First-principles data

[PBE+U] tetragonal Ti2SnPb3O9 (space group P4/mmm, No. 123) (remark: without LO-TO splitting): top optical phonon = 720 cm⁻¹
[GGA-PBE] tetragonal ordered Fe3Ge0.5Si0.5 (space group P4/mmm, No. 123): density of states within about 0.2 eV of the Fermi level = 0.726 states/eV per atom, spin polarisation near the Fermi level = -61.17 %, largest spin moment on one atom = 2.156 μB
[CHGNet 0.3.0 (machine-learned potential)] trigonal La2O3 (lanthana) (space group P-3m1, No. 164), lattice parameters set to Gd2O3 values: bulk modulus = 193 GPa [expt.: La2O3 (P-3m1): bulk modulus 102 GPa (powder, high-pressure X-ray diffraction)]
[LDA] monoclinic PtHfS2Se2 (space group P2/m, No. 10), strained +3.38% in shear between [001] and [010]: theoretical smallest direct gap = 0.595 eV
[r²SCAN+D3(BJ)] HCl (space group I4mm), at 4 GPa (remark: doubtful): lattice constant a = 3.499 Å, change in volume = -22.97 %
[PW91] D022 TaAl3 (space group I4/mmm): volume = 16.0 Å³ per atom [expt.: volume 15.75 Å³/atom (293 K, diffraction)]
[GGA-PBE] monoclinic WTiBi2O8 (space group C2, No. 5), [010] axis strained uniaxially by -1.2%: mean electron mass = 0.86 electron masses
[GGA-PBE] cubic Ru2CrLi (space group Fm-3m, No. 225), +1% (001) biaxial strain: theoretical band gap = 0.00 eV